First-principles data

- FeS4Ti2(110) slab (C2/m), 9.5 Å slab: DFT (LDA) (remark: doubtful) mean distance to the closest neighbouring atom 2.232 Å, extent of the slab's atomic coordinates along the surface normal 8.767 Å, minimum interatomic distance 2.117 Å
- GeSc2SnTe5 (Cm): DFT-PBE average distance from Ge to its 6 nearest neighbors 3.039 Å, average distance from Sn to its 6 nearest neighbors 3.115 Å
- β-GaLiO2(100) slab, 10.8 Å slab: PW91 electron affinity (EA) 3.70 eV
- Co, (111) film, about 8 Å thick: PBE+rVV10L magnetic moment 1.68 μB per atom
- Ag3Na5O4 (I4/mmm), neutral Na monovacancy (10-fold site), supercell size: 24 atoms: PBE+D3 (remark: doubtful: the moment doesn't fit the electron count, so bands are partly filled on this k-mesh) cell spin magnetic moment 0.678 μ_B, largest local spin magnetic moment μ_spin 0.249 μ_B
- AlZrNi2In (Cmmm): DFT-PBEsol mean atomic volume 15.7 Å³/atom
- PbCdTe2 (R-3m): PET-OMAD-S (machine-learned potential) lowest zone-center optical phonon frequency (negative if imaginary) 56.29 cm^-1
- BeZn4SeTe4 (Cm), Sb substituting for Zn (site 4 of 4), 1 in 12: DFT-PBEsol ΔE_sub 2.65 eV
- Ba2LaSbO6 (R-3), neutral Sb-on-La antisite, 40-atom cell, from the pure elements: DFT (LDA) (remark: doubtful: it includes the strain energy of another functional's geometry) formation enthalpy 6.10 eV
- CGeSi2 (P-4m2): revPBE mean atomic volume 15.4 Å³/atom
- L12 Pt3Ti(111) slab, 9.0 Å slab: DFT-PBEsol surface formation energy 2.01 J m-2
- GaIn3N4(010) slab (Cm), 8.7 Å slab: PET-OMat-S (machine-learned potential) surface formation energy 1.25 J m-2
- NiAl2 (Immm): DFT-PBE E_f -0.40 eV per atom
- B20 MnSi (P213), (001) surface, 6.8 Å film: DFT-PBEsol magnetic moment 0.88 μB per atom
- fluorite-type CoSi2 (Fm-3m): DFT (LDA) unit-cell parameter a 5.274 Å, crystal density 5.210 g/cm3, mean distance to the closest neighbouring atom 2.284 Å, average distance from Co to its 8 nearest neighbors 2.284 Å; vs measured: a = 5.376 Å (fluorite type), density 5 g/cm³ (cubic)
- AlLaSi (I4_1md), neutral antisite La on the Al sublattice, 30 atoms per supercell, pure elements as reference: MS2 (remark: doubtful: it includes the strain energy of another functional's geometry) formation enthalpy 2.51 eV
- NbS2Se2W (P-6m2), neutral antisite Se on the W sublattice, supercell size: 24 atoms: r2SCAN+rVV10 D(E) averaged from about 0.4 eV below to about 0.4 eV above EF 0.474 states/eV per atom
- CrSe2 (P63/mmc), neutral Cr vacancy, under +1% of biaxial strain in the (0001) plane, 24-atom cell, Se-rich: rev-vdW-DF2 formation enthalpy 2.16 eV
- B2FeNi(010) slab (Pmc2_1), 3.9 Å slab: DFT-r2SCAN WF 5.12 eV
- AlHf5N8 (Pm), close dopant pair: DFT-PBEsol (remark: doubtful: the moment doesn't fit the electron count, so bands are partly filled on this k-mesh) cell spin magnetic moment 0.550 μ_B, largest local spin magnetic moment μ_spin 0.060 μ_B
- In2SeTe (R3m): PBE+D3(BJ) E_f -0.37 eV per atom
- CoFe2Ni2(110) slab (I4/mmm), 7.0 Å slab: DFT-PBEsol magnetic moment 1.65 μB per atom
- MoW(010) slab (Pmm2), 11.1 Å slab: DFT-PBEsol (remark: doubtful) D(E) averaged from about 0.2 eV below to about 0.2 eV above EF 0.748 states/eV per atom
- AlGa3Lu4O12 (R3): DFT-PBE crystal density 8.013 g/cm3, mean distance to the closest neighbouring atom 2.037 Å, unit-cell parameter a 5.325 Å, c-axis lattice parameter 28.55 Å, average distance from Al to its 6 nearest neighbors 1.987 Å, average distance from Ga to its 6 nearest neighbors 2.072 Å
- AlPt6Zn (P4/mmm), Ge-on-Al substitution, 1 of 4 replaced: DFT-PBEsol ΔE_sub 1.59 eV
- BrClCs2(10-10) slab (R-3m), 5.9 Å slab: HSE06@PBE calculated lowest direct bandgap 5.007 eV
- NaPSn (P6_3mc): DFT-r2SCAN unit-cell parameter a 3.904 Å, c-axis lattice parameter 11.62 Å, crystal density 3.737 g/cm3, mean distance to the closest neighbouring atom 2.722 Å, minimum interatomic distance 2.607 Å; vs measured: a = 3.882, c = 11.68 Å (298 K, powder XRD)
- wurtzite AlP (P63mc): r2SCAN+D3(BJ)-ATM mean atomic volume 20.4 Å³/atom
- IrPd (R-3m): PET-OMAD-S (machine-learned potential) mean atomic volume 14.3 Å³/atom
- Ga2CS (Cm), under +3.6% of biaxial strain in the (10-10) plane (on the ordered crystal's own axes): DFT-PBEsol unit-cell parameter a 5.966 Å, unit cell dimension b 3.625 Å, c-axis lattice parameter 6.355 Å
- CNb (I4/mmm), neutral interstitial B, C-rich chemical potentials, 32 atoms per supercell, biaxial ε∥ = +1.6% in (001): DFT-PBEsol formation enthalpy 2.48 eV
- In2AlSb3 (I-4m2), Pb substituting for Al, 1 in 5: DFT-r2SCAN calculated widest band gap in the vicinity of the Fermi level 0.231 eV, calculated occupied-unoccupied gap 0.000 eV